Simulation summary

[Stillinger-Weber (force field)] wurtzite cadmium sulfide, [11-20], [0001] shear strain component = +6.75% (remark: without LO-TO splitting): highest Γ-point phonon frequency = 387 1/cm [measured: CdS (F-43m): highest zone-centre phonon = 246 cm⁻¹ (film, 4.1 nm, 100 K, in situ resonant Raman)]
[r2SCAN meta-GGA] La2ScAlO6 in P4/mmm, pressurized to 7.5 GPa (remark: without LO-TO splitting): highest Γ-point phonon frequency = 804 1/cm
[PET-OMat-S (machine-learned potential)] rock-salt titanium carbide in Fm-3m, pressurized to 12 GPa (remark: without LO-TO splitting): highest Γ-point phonon frequency = 511 1/cm
[DFT (PBEsol)] InLiO in P4/mmm (remark: without LO-TO splitting): highest Γ-point phonon frequency = 368 1/cm
[PET-OMAD-S (machine-learned potential)] Cu2HgCl4 in I-42m (remark: without LO-TO splitting): highest Γ-point phonon frequency = 245 1/cm
[DFT (PBE)] K4I3Cl in Pm-3m (remark: without LO-TO splitting): highest Γ-point phonon frequency = 116 1/cm
[DFT (PBEsol)] BSb in P63mc (remark: without LO-TO splitting): highest Γ-point phonon frequency = 620 1/cm
[PET-OMat-S (machine-learned potential)] K2TiWO6 in P4/mmm (remark: without LO-TO splitting): highest Γ-point phonon frequency = 776 1/cm
[PET-MAD-S 1.6 (machine-learned potential)] LiPdGa2 in Fm-3m (remark: without LO-TO splitting): highest Γ-point phonon frequency = 354 1/cm
[MACE-MPA-0 (machine-learned potential)] ScCoPd in Imma (remark: without LO-TO splitting): highest Γ-point phonon frequency = 267 1/cm
[DFT (PBEsol)] HfSTe, two-dimensional structure, +1.5% in-plane biaxial strain (remark: without LO-TO splitting): highest Γ-point phonon frequency = 297 1/cm
[MACE-MPA-0 (machine-learned potential)] Ge9Si5 in R3m (remark: without LO-TO splitting): highest Γ-point phonon frequency = 375 1/cm
[DFT (PBEsol)] 2H-SiC in P63mc, +1.5% biaxial strain in the (10-10) plane, other dimensions held (remark: without LO-TO splitting): highest Γ-point phonon frequency = 793 1/cm [measured: unstrained SiC (3-layer polytype, F-43m): highest zone-centre phonon = 795 cm⁻¹ (Raman)]
[MACE-MPA-0 (machine-learned potential)] Ni3FeSi4 in R3 (remark: without LO-TO splitting): highest Γ-point phonon frequency = 384 1/cm
[PET-MAD-S 1.6 (machine-learned potential)] TiWO4 in I-4m2 (remark: without LO-TO splitting): highest Γ-point phonon frequency = 617 1/cm
[DFT (PBEsol)] Al2PSb in R3m, (0001) plane strained biaxially by +0.8% (remark: without LO-TO splitting): highest Γ-point phonon frequency = 411 1/cm
[DFT-LDA] LaB6 in Pm-3m, at 2 GPa (remark: without LO-TO splitting): highest Γ-point phonon frequency = 1310 1/cm [measured: LaB6 (Pm-3m) at ambient pressure: highest zone-centre phonon = 1262 cm⁻¹ (single crystal, A1g mode, highest of the Raman-active modes, Raman scattering)]
[PET-OMAD-S (machine-learned potential)] W2MoO9 in Cmmm (remark: without LO-TO splitting): highest Γ-point phonon frequency = 947 1/cm
[GFN1-xTB (tight binding)] hexagonal boron nitride (remark: without LO-TO splitting): highest Γ-point phonon frequency = 1255 1/cm [measured: highest zone-centre phonon = 1367 cm⁻¹ (hexagonal, AA' stacking, infrared spectroscopy)]
[SevenNet-0 (machine-learned potential)] Sr2ZrTiO6 in P4/mmm (remark: without LO-TO splitting): highest Γ-point phonon frequency = 745 1/cm
[DFT (PBEsol)] ZrBeSi in P63/mmc (remark: without LO-TO splitting): highest Γ-point phonon frequency = 680 1/cm
[DFT (PBE)] cubic diamond (carbon) (remark: without LO-TO splitting): highest Γ-point phonon frequency = 1291 1/cm [measured: highest zone-centre phonon = 1332 cm⁻¹ (diamond, single crystal, Raman)]
[DFT (PBEsol)] niobium disulfide, two-dimensional structure (remark: without LO-TO splitting): highest Γ-point phonon frequency = 405 1/cm
[GFN1-xTB (tight binding)] SnGe in F-43m, pressurized to 6 GPa (remark: without LO-TO splitting): highest Γ-point phonon frequency = 261 1/cm
[SevenNet-0 (machine-learned potential)] rock-salt scandium nitride in Fm-3m (remark: without LO-TO splitting): highest Γ-point phonon frequency = 217 1/cm [measured: ScN (Fm-3m): highest zone-centre phonon = 340.7 cm⁻¹ (film, spectroscopic ellipsometry)]
[PET-OMat-S (machine-learned potential)] Ni3Ag3Sn2 in Pm (remark: without LO-TO splitting): highest Γ-point phonon frequency = 226 1/cm
[DFT (PBE)] AlPO4 in I-4 (remark: without LO-TO splitting): highest Γ-point phonon frequency = 1090 1/cm
[DFT (PBEsol)] NiCuAl2 in P4/mmm, (001) plane strained biaxially by +3.6% (remark: without LO-TO splitting): highest Γ-point phonon frequency = 392 1/cm
[PET-OMAD-S+D3(BJ) (machine-learned potential)] MgScSe2I in I-4m2, pressurized to 6 GPa (remark: without LO-TO splitting): highest Γ-point phonon frequency = 361 1/cm
[DFT (PBE)] 2H-CuInO2 in P63/mmc (remark: without LO-TO splitting): highest Γ-point phonon frequency = 678 1/cm [measured: CuInO2 (3-layer polytype, R-3m): highest zone-centre phonon = 678 cm⁻¹ (powder, Raman)]
[DFT (PBE)] Y2O3 in R-3c, on the lattice of In2O3 (remark: without LO-TO splitting): highest Γ-point phonon frequency = 650 1/cm [measured: unstrained Y2O3 (Ia-3): highest zone-centre phonon = 592 cm⁻¹ (powder, Raman)]
[DFT (PBEsol)] Li2AgHF2 in P-3m1 (remark: without LO-TO splitting): highest Γ-point phonon frequency = 973 1/cm